Computed values

Q: What does LAK give for NaBiTe₂ (Fdd2, no. 43) (remark: doubtful: it includes the strain energy of another functional's geometry)?
A: The E − E(P4/mmm) is -118.2 meV per atom.

Task: estimate the MACE-MPA-0+D3(BJ) (machine-learned potential) result for CuAgAl₂Se₄ (I4̄, no. 82) (biaxial ε∥ = +1%, (001) plane).
Answer: V/N 23 A^3/atom

Task: estimate the GGA-PBE result for Hf₈C₅ (R3̄m, no. 166).
Answer: electronic density of states near the Fermi level (within about 0.4 eV) 0.399 states/eV per atom

Q: What does SevenNet-0+D3(BJ) (machine-learned potential) give for K2PbGeO4 (C2)?
A: The lowest optical phonon frequency at Γ (imaginary shown as negative) is 52.91 cm-1.

Task: estimate the B3LYP result for Cd₂AsBr (P3m1, no. 156) (lattice parameters set to Cd₂AsI values).
Answer: theoretical band-gap energy 0.5 eV

Q: What does optB88-vdW give for Mg₂LaTaO₆ (R3̄, no. 148) (biaxial ε∥ = -2%, (0001) plane) (remark: doubtful)?
A: The hole eff. mass (directional harmonic avg.) is 1.600 m0.

Q: What does PBE+D3(BJ) give for a 2D sheet of BN?
A: The valence band maximum below the vacuum level is 5.9 eV.

Q: What does PET-OMat-S (machine-learned potential) give for ordered Cd₀.₅Hg₀.₅S₀.₅Se₀.₅ (Pmm2, no. 25) (biaxial ε∥ = +2.4%, (001) plane)?
A: The energy relative to the unstrained structure is 3.900 meV per atom and the average of the two in-plane principal stresses (tension taken as positive) is 0.925 GPa.

Task: estimate the GGA-PBEsol result for Mo4GaSe8 (F-43m).
Answer: formation energy from the elements -0.6 eV/atom

Experiment gives Li2C2 (Immm) a formation enthalpy of -59.4 kJ/mol (give or take 0.022, at 298 K, from the heat of hydrolysis).
Q: What does WC give for LiC (Fm3̄m, no. 225) (remark: doubtful: it includes the strain energy of another functional's geometry)?
A: The formation energy from the elements is 2.0 eV/atom.

Q: What does MACE-MPA-0 (machine-learned potential) give for ordered CaZr₀.₅Ti₀.₅O₃ (P4/mmm, no. 123) (remark: without LO-TO splitting)?
A: The top zone-centre optical mode is 811 cm-1.

Task: estimate the GGA-PBE result for rock-salt ScC (Fm3̄m, no. 225).
Answer: V/N 13 A^3/atom

Q: What does rev-vdW-DF2 give for ordered AgGaSe₁.₅Te₀.₅ (P3m1, no. 156)?
A: The electronic density of states near the Fermi level (within about 0.4 eV) is 0.551 states/eV per atom.

Q: What does LDA give for AgCuIn (P3m1, no. 156) (remark: doubtful: it includes the strain energy of another functional's geometry)?
A: The formation energy from the elements is 0.1 eV/atom.

Q: What does GGA-PBEsol give for PdNi (P-3m1)?
A: The electronic density of states near the Fermi level (within about 0.2 eV) is 1.962 states/eV per atom, the average Fermi velocity is 2.055 10⁵ m/s, the spin polarization near the Fermi level is -74.09 % and the maximum atom-resolved spin moment is 0.786 Bohr magnetons.

Task: estimate the r²SCAN result for TaW (Cmmm, no. 65) (remark: doubtful: it includes the strain energy of another functional's geometry).
Answer: formation energy from the elements 0.0 eV/atom

Q: What does GGA-PBE give for Lu₃FeB₇ (Cmcm, no. 63)?
A: The cell length a is 3.349 Å, the b is 15.34 Å and the cell length c is 9.136 Å.

Task: estimate the rigid-ion Morse (force field) result for ordered Mg₀.₅Zn₀.₅O (Pmmn, no. 59) (biaxial ε∥ = -1%, (010) plane).
Answer: V/N 9 A^3/atom

Q: What does optB88-vdW give for CrTaS4 (P-6m2)?
A: The lowest optical phonon frequency at Γ (imaginary shown as negative) is 24.61 cm-1.

Task: estimate the GGA-PBEsol result for ordered InP₀.₂As₀.₄Sb₀.₄ (Cm, no. 8) (biaxial ε∥ = -2.4%, (010) plane).
Answer: V/N 29 A^3/atom

Q: What does PET-OMat-S (machine-learned potential) give for V₂RuNiSi₂ (R3m, no. 160)?
A: The isotropic shear modulus μ (Hill approximation) is 61.22 GPa, the polycrystalline Young's modulus (Hill) is 163.1 GPa, the C11 is 242.1 GPa, the C12 is 121.7 GPa, the C13 is 115.1 GPa and the C33 is 266.6 GPa.

Q: What does GGA-PBE give for ScAl₂InO₆ (R3, no. 146)?
A: The conduction-band effective mass is 0.42 m0.

When unstrained Al2Cu (I4/mcm) is measured, the volume is 14.96 Å³/atom (diffraction).
Q: What does EAM (force field) give for fluorite-type Al₂Cu (Fm3̄m, no. 225) (biaxial ε∥ = +3%, (001) plane)?
A: The V/N is 16 A^3/atom.

In the lab, Si (Fd-3m) shows a volume of 20.02 Å³/atom (298 K, diffraction).
Q: What does RPBE give for open-framework Si (Si24)?
A: The V/N is 22 A^3/atom.